First-principles data

| Formula | Symmetry | Case | expt. | Method | Remark | Result |
|---|---|---|---|---|---|---|
| tetragonal CaLiSb | I4/mmm, tetragonal | - | - | PET-OMAD-S (machine-learned potential) | - | arithmetic mean of the Voigt and Reuss shear moduli 21.61 GPa; polycrystalline Young's modulus (Hill) 53.75 GPa; elastic modulus C11 72.48 GPa; elastic modulus C12 25.11 GPa; elastic modulus C13 11.91 GPa; elastic modulus C33 72.19 GPa |
| trigonal AsGaIn5N5 | P3m1, trigonal | - | - | MACE-MPA-0 (machine-learned potential) | - | compression modulus 96 GPa |
| rhombohedral AlAs4In5P2 | R3, rhombohedral | - | - | DFT-HSE06 | - | formation energy from the elements -0.39 eV/atom |
| rhombohedral CaMn3O6 | R3, rhombohedral | - | - | DFT (LDA) | - | total magnetic moment per atom 0.10 Bohr magnetons per atom |
| tetragonal Ag4CaMg2Sr5 | I4/mmm, tetragonal | - | - | SevenNet-l3i5 (machine-learned potential) | - | arithmetic mean of the Voigt and Reuss shear moduli 12.62 GPa; polycrystalline Young's modulus (Hill) 32.25 GPa; elastic modulus C11 40.53 GPa; elastic modulus C12 14.42 GPa; elastic modulus C13 17.82 GPa; elastic modulus C33 36.48 GPa |
| orthorhombic barium peroxide | Immm, orthorhombic | - | BaO2 (C11, I4/mmm): static permittivity = 10.7 (at 2 MHz) | DFT-PBEsol | - | static dielectric constant 12.3 |
| MgInAlO4 | R3m | - | - | DFT-PBEsol | - | compression modulus 167 GPa |
| cubic MgPd2Y | Fm-3m, cubic | using the MgYAu2 cell parameters | - | DFT-PBEsol | - | electronic density of states near the Fermi level (within about 0.2 eV) 0.516 states/eV per atom; average v_F 6.809 10⁵ m/s |
| TaGaAl2 | I4/mmm | - | - | PET-OMat-S (machine-learned potential) | without LO-TO splitting | highest Γ-point phonon frequency 344 cm-1 |
| monoclinic HfS2Te2Zr | Cm, monoclinic | - | - | DFT (LDA) | - | electronic density of states near the Fermi level (within about 0.2 eV) 0.131 states/eV per atom |
| SrCaSi | F-43m | - | SrCaSi (Pnma): volume = 30.63 Å³/atom (diffraction) | DFT-HSE06 | - | atomic volume 33.9 Å³/atom |
| monoclinic Al2N4ScY | P2/m, monoclinic | (001) in-plane biaxial strain of +1.2% | - | GW (G0W0@r2SCAN) | - | calculated band-gap energy 1.58 eV |
| Ti6InBi | Pm-3 | - | - | DFT-r2SCAN | - | electronic density of states near the Fermi level (within about 0.2 eV) 1.590 states/eV per atom; arithmetic mean of the Voigt and Reuss shear moduli 28.10 GPa; polycrystalline Young's modulus (Hill) 77.98 GPa; elastic modulus C11 208.2 GPa; elastic modulus C12 69.12 GPa; elastic modulus C44 13.70 GPa |
| orthorhombic NOP | I212121, orthorhombic | -3% (010) biaxial strain, out-of-plane dimension fixed | - | DFT-HSE06 | - | calculated smallest direct gap 7.199 eV |
| Fe3GaSi2 | P6/mmm | - | - | DFT-HSE06 | - | calculated band-gap energy 0.00 eV |
| cubic rubidium tantalate | - | using the KTaO3 cell parameters | - | r2SCAN50 | - | calculated band-gap energy 6.69 eV |
| hexagonal N2Nb4SSn | P-6m2, hexagonal | - | - | PET-OMat-S (machine-learned potential) | - | elastic modulus C44 83.73 GPa; Poisson's ratio (Voigt–Reuss–Hill average) 0.319; polycrystalline longitudinal sound velocity 5.441 km/s; transverse wave speed c_T in a polycrystalline solid 2.807 km/s; θ_D from elastic constants 380.4 K |
| cubic GaGeLa2 | Fm-3m, cubic | - | - | DFT-PBEsol | - | atomic volume 25.4 Å³/atom |
| Ru2Co3Ag | P4/mmm | - | - | MS2 | doubtful | electronic density of states near the Fermi level (within about 0.2 eV) 0.981 states/eV per atom |
| monoclinic AgTe2Tl | C2/m, monoclinic | - | - | DFT-PBEsol | - | electronic density of states near the Fermi level (within about 0.4 eV) 0.616 states/eV per atom; highest Gamma-point phonon wavenumber of the calculated cell 129.4 cm-1 |
| TiTaZrAl5 | P4/mmm | - | - | DFT-HSE06 | - | compression modulus 123 GPa |
| rhombohedral Be3CdTe7Zn3 | R3m, rhombohedral | - | - | DFT-PBEsol | - | directionally averaged long-wavelength refractive index 2.893 |
| Hf4W | I4/m | - | - | DFT-HSE06 | - | atomic volume 21.4 Å³/atom |
| Zr2Ti3WC6 | P4/mmm | - | - | PET-MAD-S 1.6 (machine-learned potential) | - | formation energy from the elements -0.81 eV/atom |